First-principles data

beta-Nb2N (space group P-31m) was studied in r²SCAN, where its calculated band gap equals 0.00 eV. In experiments on Nb2N (phase not stated), the band gap is 0 eV (a metal, no gap).

N substituting for S in a sheet of MoSSe (under +1% of biaxial strain in its plane, 1 in 12) was studied in PBEsol (remark: doubtful), where its ionization energy equals 4.95 eV.

cubic spinel zinc indate was studied in LDA, where its volume equals 12.3 Å³/atom.

Within RPBE, Cu substituting for Fe (next to 8 Co and 4 Pt) in Fe2Co3Pt3 (space group P-4m2) (25% Cu) is found to have a density of states within about 0.4 eV of the Fermi level of 0.932 states/eV per atom, a spin polarisation near the Fermi level of -47.43 %, a net spin moment of the cell of 21.44 μB and a largest spin moment on one atom of 2.933 μB.

Within MACE-MPA-0 (machine-learned potential), AgCuNiSn (space group F-43m) is found to have a formation energy of 0.01 eV/atom.

Within PET-OMat-S+D3(BJ) (machine-learned potential), disodium triselenide (Na2Se3) (space group No. 36) is found to have a volume of 23.4 Å³/atom.

Within LDA, ordered Hg0.5Zn0.5S(11-20) surface (space group No. 156) (5.9 Å thick film) (remark: doubtful: it includes the strain energy of another functional's geometry) is found to have a surface energy of 0.51 J/m2.

Within PBE, rocksalt nickel monohydride(110) surface (10.5 Å thick film) (remark: doubtful) is found to have a density of states within about 0.2 eV of the Fermi level of 0.553 states/eV per atom.

Within r²SCAN, a neutral arsenic antisite on the zirconium site in TiP-type zirconium monoarsenide (supercell of 32 atoms, under zirconium-rich conditions) (remark: doubtful: it includes the strain energy of another functional's geometry) is found to have a formation energy of 6.47 eV.

hcp elemental lead(0001) surface (14.6 Å thick film) was studied in PET-OMAD-S (machine-learned potential), where its surface energy equals 0.32 J/m2. In the lab, Pb (Fm-3m) shows a mean surface energy of 0.56 J/m² (generally measured just below melting point).

The (010) face of hafnium(IV) silicate (HfSiO4) (space group No. 65) (9.8 Å thick film) was studied in r²SCAN, where its surface energy equals 1.66 J/m2.

Within WC, the (101) surface of BaNi2P2 (space group I4/mmm) (7.5 Å film) (remark: doubtful: it includes the strain energy of another functional's geometry) is found to have a surface energy of 1.10 J/m2.

Te substituting for I in a sheet of HfNI (1 in 8) was studied in PBE (remark: doubtful), where its substitution energy equals 1.31 eV.

Within LDA, an ultrathin sheet of β-gallium monoselenide (space group No. 194) (1L) is found to have an ionization energy of 5.90 eV. When GaSe (P-6m2) is measured, the ionisation energy is 5.4 eV (ultraviolet photoemission in ultrahigh vacuum).

Pt2GeSi (space group P21/m) was studied in MACE-MPA-0 (machine-learned potential), where its shear modulus (Hill average) equals 56.24 GPa, its Young's modulus (Hill average) equals 152.1 GPa, its Poisson's ratio (Hill average) equals 0.352, its longitudinal speed of sound in a polycrystal equals 4.388 km/s, its transverse speed of sound in a polycrystal equals 2.098 km/s and its elastic Debye temperature equals 279.1 K.

GeSi3C3Sn (space group No. 156) was studied in PBE, where its lowest optical phonon at the zone centre (negative if imaginary) equals 77.05 cm⁻¹.

Gallium substituting for silicon (site 4 of 8) in ordered W0.5Mo0.5Si2 (space group No. 3) (1 of 24 replaced) was studied in r²SCAN, where its lattice constant a equals 4.605 Å, its lattice constant b equals 7.976 Å, its lattice constant c equals 6.570 Å, its mean distance from the doped site to its 10 nearest neighbours equals 2.642 Å and its change in volume per atom equals 0.517 %.

Zirconium substituting for hafnium in HfMoCN (space group No. 156) (1 of 9 replaced) was studied in PBEsol, where its density of states within about 0.4 eV of the Fermi level equals 0.368 states/eV per atom.

Silicon substituting for phosphorus in Ca2SnPCl3 (space group No. 123) (1 of 4 replaced) was studied in PET-OMat-S (machine-learned potential), where its substitution energy equals 1.63 eV.

FeNiZnSn (space group No. 99) was studied in MACE-MPA-0 (machine-learned potential) (remark: doubtful: it relaxed to a cell whose proportions differ from the given one's by over 8%), where its volume equals 14.3 Å³/atom.

Phosphorus substituting for tellurium in WMoS2Te2 (space group No. 187) (1 of 8 replaced) was studied in rev-vdW-DF2, where its substitution energy equals 0.01 eV.

Within AM05, CuPt-ordered In0.5Al0.5P(11-20) surface (4.0 Å thick film) is found to have an ionization energy of 5.52 eV.

MgHfRe2Fe2 (space group No. 6) was studied in PBEsol, where its lattice constant a equals 4.983 Å, its lattice constant b equals 8.214 Å, its lattice constant c equals 4.984 Å, its density equals 12.87 g/cm³, its mean distance to the nearest neighbour equals 2.597 Å and its β of the conventional cell equals 119.7 °.

Fe3Ni2(001) surface (space group No. 12) (5.5 Å thick film) was studied in PBE, where its net magnetic moment equals 1.95 μB/atom.

Within r²SCAN, copper substituting for manganese in MnHgSe2 (space group No. 8) (1 of 8 replaced) (remark: doubtful: the moment doesn't fit the electron count, so bands are partly filled on this k-mesh) is found to have a net spin moment of the cell of 4.971 μB and a largest spin moment on one atom of 4.252 μB.

Substitutional tin in metallic silver (Ag) (space group No. 225) (1 of 27 replaced) was studied in r2SCAN+rVV10 (remark: doubtful), where its density of states within about 0.4 eV of the Fermi level equals 0.231 states/eV per atom.

The (100) surface of CoNbO4 (space group C2/m) (17.3 Å film) was studied in BLYP (remark: doubtful: the cells may differ in a second way, such as a distortion that only some of them made, so their differences needn't come from the stated change), where its electron affinity equals 7.50 eV.

Nitrogen substituting for sulfur (site 4 of 4) in TaMo3S8 (space group No. 187) (4.17% N-doped) was studied in GFN1-xTB (tight binding) (remark: doubtful: it relaxed to a cell whose proportions differ from the given one's by over 8%), where its density of states within about 0.4 eV of the Fermi level equals 0.189 states/eV per atom.

Within PBE, Mg2SnZnO4(110) surface (space group No. 107) (6.5 Å thick film) is found to have an electron affinity of 2.34 eV.

Within PBE+D3(BJ), zinc-blende AlP (space group F-43m) is found to have a hole mass (harmonic mean over directions) of 0.350 m_e and a highest zone-centre vibration of the computed cell of 445.5 cm⁻¹.

LaYCo2O6 (space group No. 155) was studied in PBEsol, where its density of states within about 0.4 eV of the Fermi level equals 0.569 states/eV per atom.

ordered TaAs0.75P0.25 (space group No. 5) was studied in r²SCAN, where its lattice constant a equals 4.829 Å, its lattice constant b equals 11.62 Å, its lattice constant c equals 4.829 Å and its β of the conventional cell equals 90.19 °.